We ran r2SCAN meta-GGA on Li₃AlH₆ (lithium hexahydroaluminate) (R-3) and found that its density is 1.03 g/cm^3, its signed distance to the hull of all other phases (positive above) is -16 meV atom⁻¹ and its cohesion energy is 2.57 eV per atom. As measured, Li3AlH6 (R-3) has a density of 1.02 g/cm³.
When monoclinic lanthanum vanadate is calculated with r2SCAN meta-GGA, the formation energy from the elements is -3.28 eV per atom.
When Sc₂SiTe (R-3m) is calculated with r2SCAN meta-GGA, the formation energy from the elements is -1.07 eV per atom.
When the (010) facet of mullite-type Al₅O₆(BO₃) is calculated with band alignment in G0W0 (on r²SCAN's bands) (remark: a learned potential puts a cut that couldn't be used 0.18 J/m² lower), the G0W0 ionization potential is 10.86 eV and the one-shot GW electron affinity at the most stable facet is 2.51 eV.
When BaS₃ (barium trisulfide) (P-42₁m) is calculated with HSE06 hybrid DFT, the calculated lowest direct bandgap is 2.49 eV, the calculated Eg^SOC is 2.46 eV, the density is 3.86 g/cm^3 and the signed distance to the hull of all other phases (positive above) is 3 meV atom⁻¹. In experiments on it, the density is 3.94 g/cm³. In experiments on BaS3 (P-421m), the optical gap is 2.6 eV (give or take 0.1, at room temperature, from a Tauc plot of transmittance, on a polycrystalline film) and the band gap is 2.51 eV (nanostructure, diffuse reflectance).
We ran r²SCAN+rVV10 on Sc4GeTe4 (C2/m) and found that its density is 5.30 g/cm^3, its signed distance to the hull of all other phases (positive above) is 3 meV atom⁻¹, its cohesion energy is 4.78 eV per atom and its DOS(EF) is 0.09 per eV per atom.
When α-Ga2O3 (R-3c) is calculated with the study of doping limits (r²SCAN, against HSE06's band edges), the n-type doping limit (E_CBM − EF) is -0.33 eV and the EF − EV at the p-type doping limit is 1.11 eV.
We ran DD-RSH-CAM on LiVN₂ (Pna2₁) and found that its calculated DD-RSH-CAM Eg(min. direct) − Eg(fundamental) is 0.29 eV.
When Ta₃Zn₂N (P4₁32) is calculated with r2SCAN meta-GGA, the volume per atom is 14.0 Å³/atom.
We ran r2SCAN meta-GGA on tetragonal thallium monoselenide and found that its density is 8.01 g/cm^3 and its cohesion energy is 2.68 eV per atom. Experimentally, it has a density of 8.15 g/cm³ (tetragonal).
We ran derived from HSE06, and from the study of doping limits (r²SCAN+rVV10, against HSE06's band edges) on HgCd₃Te₄ (P-43m) and found that its doping-limit window width is 1.40 eV.
When a neutral missing Ga atom in TiVGaC (P-3m1) (Ga-rich conditions) is calculated with r2SCAN meta-GGA, the ΔEf is 2.73 eV.